{"compound": "SnZnSe2", "space_group": "I4/mcm, no. 140", "method": "GGA-PBE", "mean atomic volume [Å^3/atom]": 23.0}
{"compound": "Fe12Co9Ga2B6", "space_group": "Fm-3m, no. 225", "method": "GGA-PBE", "mean atomic volume [Å^3/atom]": 10.1}
{"compound": "Ti2Ir3Pt3B2", "space_group": "P4mm, no. 99", "method": "MACE-MPA-0 (machine-learned potential)", "mean atomic volume [Å^3/atom]": 14.7}
{"compound": "B3Sb2As", "space_group": "Imm2, no. 44", "method": "PET-OMat-S+D3(BJ) (machine-learned potential)", "mean atomic volume [Å^3/atom]": 16.3}
{"compound": "AgCuPdSb", "space_group": "F-43m", "method": "PET-MAD-S 1.6 (machine-learned potential)", "mean atomic volume [Å^3/atom]": 16.9}
{"compound": "rock-salt SiC", "lab value": "SiC (R3m): volume = 10.33 Å³/atom (diffraction)", "method": "PET-OMat-S (machine-learned potential)", "mean atomic volume [Å^3/atom]": 8.4}
{"compound": "ZrOs2", "space_group": "P63/mmc, no. 194", "lab value": "volume = 16.57 Å³/atom (diffraction)", "method": "r2SCAN meta-GGA", "mean atomic volume [Å^3/atom]": 16.7}
{"compound": "CoAgCu", "space_group": "Imm2, no. 44", "system": "P = 3 GPa", "method": "PET-OMat-S (machine-learned potential)", "mean atomic volume [Å^3/atom]": 13.3}
{"compound": "IrPd2Au3", "space_group": "C2/m, no. 12", "system": "-2.4% isotropic strain within the (100) plane", "method": "BLYP", "mean atomic volume [Å^3/atom]": 17.5}
{"compound": "FeB-type HfSi", "system": "-2% uniaxial deformation along [100]", "lab value": "unstrained HfSi (Pnma): volume = 16.97 Å³/atom (diffraction)", "method": "MACE-MPA-0 (machine-learned potential)", "mean atomic volume [Å^3/atom]": 16.9}
{"compound": "CoAl3", "space_group": "P4/mmm", "system": "+0.8% biaxial strain in the (001) plane", "method": "r2SCAN meta-GGA", "mean atomic volume [Å^3/atom]": 13.9}
{"compound": "Ca2SrTi3O9", "space_group": "Amm2", "system": "-4.5% uniaxial strain along [100]", "method": "PET-MAD-S 1.6 (machine-learned potential)", "mean atomic volume [Å^3/atom]": 11.6}
{"compound": "SnZnS2", "space_group": "P-6m2", "method": "rev-vdW-DF2", "mean atomic volume [Å^3/atom]": 27.9}
{"compound": "body-centered cubic Ta", "lab value": "volume = 18.01 Å³/atom (diffraction)", "method": "rSCAN", "mean atomic volume [Å^3/atom]": 18.0}
{"compound": "KLaTi2O6", "space_group": "Amm2, no. 38", "system": "+2% isotropic strain within the (001) plane", "method": "PBEsol+U", "mean atomic volume [Å^3/atom]": 12.3}
{"compound": "SrFe2PbO6", "space_group": "P4/mmm, no. 123", "method": "PET-OMat-S (machine-learned potential)", "mean atomic volume [Å^3/atom]": 12.0}